Simulation summary

AgGeN₄Sc₂ (P-6m2), +1.5% shear strain between [0001] and [11-20] by PBEsol (remark: doubtful) => D(E) averaged from about 0.2 eV below to about 0.2 eV above EF 0.202 states/eV per atom
Ca₂Sb (I4/mmm) by PBEsol => V/N 30.6 Å³ per atom; vs measured: Ca2Sb (I4mm): volume = 30.04 Å³/atom (diffraction)